Simulation summary

* TiRuO4 (P-42_1m, No. 113), +1% biaxial strain in the (100) plane: DFT (LDA) electronic DOS in a window of about ±0.4 eV centered on the Fermi energy 0.541 states/eV per atom, energy difference ΔE with respect to the unstrained lattice 1.246 meV atom⁻¹, direction-averaged in-plane stress σ_ip (positive for tension) 1.927 GPa
* gray antimony (Sb): DFT (PBEsol) electronic DOS in a window of about ±0.4 eV centered on the Fermi energy 0.163 states/eV per atom
* IrAl5 (R-3c, No. 167), on the lattice of CoAl5: BLYP electronic DOS in a window of about ±0.4 eV centered on the Fermi energy 0.424 states/eV per atom
* Fe2Co2PtNi7 (Pmm2, No. 25), +4.5% biaxial strain in the (001) plane: DFT (PBE) electronic DOS in a window of about ±0.4 eV centered on the Fermi energy 1.085 states/eV per atom, spin polarisation in the vicinity of the Fermi level -59.50 %, max. atomic spin moment m_s 2.844 Bohr magnetons, energy difference ΔE with respect to the unstrained lattice 25.51 meV atom⁻¹, direction-averaged in-plane stress σ_ip (positive for tension) 6.936 GPa
* ScFe6Ge6 (P6/mmm, No. 191), spins ferromagnetic: DFT (PBEsol) electronic DOS in a window of about ±0.4 eV centered on the Fermi energy 0.802 states/eV per atom, spin polarisation in the vicinity of the Fermi level -24.57 %, max. atomic spin moment m_s 1.942 Bohr magnetons [lab value: ScFe6Ge6 (P6/mmm): ordered moment 1.52 μB (for Fe, 2 K, powder neutron diffraction)]
* Ti2Ni2GeSi (P21/m): DFT (r2SCAN) (remark: doubtful: the average over energy may be far from the value at the Fermi level itself, and can even change the other way) electronic DOS in a window of about ±0.4 eV centered on the Fermi energy 0.485 states/eV per atom
* Pt3Ni4Ge3Si (P3m1, No. 156), +0.8% biaxial strain in the (0001) plane: DFT (PBEsol) electronic DOS in a window of about ±0.4 eV centered on the Fermi energy 0.453 states/eV per atom, energy difference ΔE with respect to the unstrained lattice 0.960 meV atom⁻¹, direction-averaged in-plane stress σ_ip (positive for tension) 1.346 GPa
* FeSb (iron monoantimonide) (P6_3/mmc, No. 194): DFT (PBEsol) (remark: doubtful) electronic DOS in a window of about ±0.4 eV centered on the Fermi energy 1.292 states/eV per atom
* ZrTiCu2 (P4mm), -0.5% biaxial strain in the (001) plane: DFT (PBEsol) electronic DOS in a window of about ±0.4 eV centered on the Fermi energy 1.128 states/eV per atom, spin polarisation in the vicinity of the Fermi level -0.10 %, max. atomic spin moment m_s 0.644 Bohr magnetons, energy difference ΔE with respect to the unstrained lattice -0.007 meV atom⁻¹, direction-averaged in-plane stress σ_ip (positive for tension) -0.084 GPa
* Zr3TiN2 (Imma), Ima2 order: DFT (PBE) electronic DOS in a window of about ±0.4 eV centered on the Fermi energy 0.532 states/eV per atom, ΔE vs. Amm2 order 5.084 meV atom⁻¹
* Y5Si3H (P6_3/mcm, No. 193): DFT (r2SCAN) electronic DOS in a window of about ±0.4 eV centered on the Fermi energy 0.489 states/eV per atom
* Hf3NbO8 (Amm2, No. 38), -3% uniaxial strain along [010]: DFT (PBE) (remark: doubtful: the average over energy may be far from the value at the Fermi level itself, and can even change the other way) electronic DOS in a window of about ±0.4 eV centered on the Fermi energy 0.309 states/eV per atom
* ZrSiCSn (P3m1, No. 156), on the lattice of PbSiCSn: optB86b-vdW electronic DOS in a window of about ±0.4 eV centered on the Fermi energy 0.597 states/eV per atom
* CoNi3Si8 (Pmmm, No. 47), at 5 GPa: DFT (PBE) (remark: doubtful) electronic DOS in a window of about ±0.4 eV centered on the Fermi energy 0.171 states/eV per atom
* Fe2CoNi (P4/mmm, No. 123): optB88-vdW electronic DOS in a window of about ±0.4 eV centered on the Fermi energy 1.229 states/eV per atom, spin polarisation in the vicinity of the Fermi level -11.01 %, max. atomic spin moment m_s 2.522 Bohr magnetons
* HfTaNbC3 (P-3m1, No. 164), P-3m1 order with 0% unlike pairs: DFT (PBEsol) electronic DOS in a window of about ±0.4 eV centered on the Fermi energy 0.278 states/eV per atom
* HFeSe2 (P-1, No. 2), at 6 GPa: LDA+U electronic DOS in a window of about ±0.4 eV centered on the Fermi energy 0.287 states/eV per atom
* ZrTi7N8 (C2/m), +0.5% biaxial strain in the (001) plane: DFT (PBEsol) electronic DOS in a window of about ±0.4 eV centered on the Fermi energy 0.398 states/eV per atom, energy difference ΔE with respect to the unstrained lattice 0.747 meV atom⁻¹, direction-averaged in-plane stress σ_ip (positive for tension) 2.811 GPa
* Sr2ZrRuO6 (Pmna, No. 53): revTPSS electronic DOS in a window of about ±0.4 eV centered on the Fermi energy 0.229 states/eV per atom, spin polarisation in the vicinity of the Fermi level -70.10 %, max. atomic spin moment m_s 1.404 Bohr magnetons
* Ag5Hg (P3m1, No. 156): DFT (r2SCAN) electronic DOS in a window of about ±0.4 eV centered on the Fermi energy 0.254 states/eV per atom
* Ni3Al (P-3m1): DFT (r2SCAN) (remark: doubtful) electronic DOS in a window of about ±0.4 eV centered on the Fermi energy 0.992 states/eV per atom
* HfNb3O8 (Immm, No. 71): DFT (PBE) electronic DOS in a window of about ±0.4 eV centered on the Fermi energy 0.484 states/eV per atom
* Ta2Nb2VMoN6 (P-6, No. 174), +1% uniaxial strain along [0001]: DFT (r2SCAN) electronic DOS in a window of about ±0.4 eV centered on the Fermi energy 0.340 states/eV per atom, energy difference ΔE with respect to the unstrained lattice 1.834 meV atom⁻¹, longitudinal stress in uniaxial tension (+) or compression (−) 5.432 GPa
* HfTi5C3N3 (Cm, No. 8), +2.4% biaxial strain in the (100) plane: AM05 electronic DOS in a window of about ±0.4 eV centered on the Fermi energy 0.323 states/eV per atom
* Ca2Cu6P5 (I4/mmm, No. 139), +2% biaxial strain in the (001) plane: DFT (PBE) electronic DOS in a window of about ±0.4 eV centered on the Fermi energy 0.208 states/eV per atom, energy difference ΔE with respect to the unstrained lattice 4.803 meV atom⁻¹
* Au3CuSn4 (Pmma, No. 51): DFT (r2SCAN) electronic DOS in a window of about ±0.4 eV centered on the Fermi energy 0.343 states/eV per atom
* Pd3Ni4Ge4Si (I4mm, No. 107): AM05 electronic DOS in a window of about ±0.4 eV centered on the Fermi energy 0.422 states/eV per atom
* WPt6Al6 (Cm, No. 8): DFT (PBEsol) electronic DOS in a window of about ±0.4 eV centered on the Fermi energy 0.402 states/eV per atom
* Ti4PtNi3Si4 (Pm, No. 6), -1.2% biaxial strain in the (001) plane: r²SCAN+rVV10 (remark: doubtful: the average over energy may be far from the value at the Fermi level itself, and can even change the other way) electronic DOS in a window of about ±0.4 eV centered on the Fermi energy 0.441 states/eV per atom
* ZrWGe2 (Pmmn, No. 59), on the lattice of ZrTiGe2: DFT (PBEsol) electronic DOS in a window of about ±0.4 eV centered on the Fermi energy 0.666 states/eV per atom
* Cu2CdSnO4 (P-31m, No. 162): DFT (PBEsol) electronic DOS in a window of about ±0.4 eV centered on the Fermi energy 0.171 states/eV per atom, ΔE vs. P-3m1 order -214.1 meV atom⁻¹
* Mo3VS8 (Imm2, No. 44), +1.5% uniaxial strain along [001]: PBE+D3(BJ) electronic DOS in a window of about ±0.4 eV centered on the Fermi energy 0.242 states/eV per atom, energy difference ΔE with respect to the unstrained lattice 2.366 meV atom⁻¹, longitudinal stress in uniaxial tension (+) or compression (−) 3.024 GPa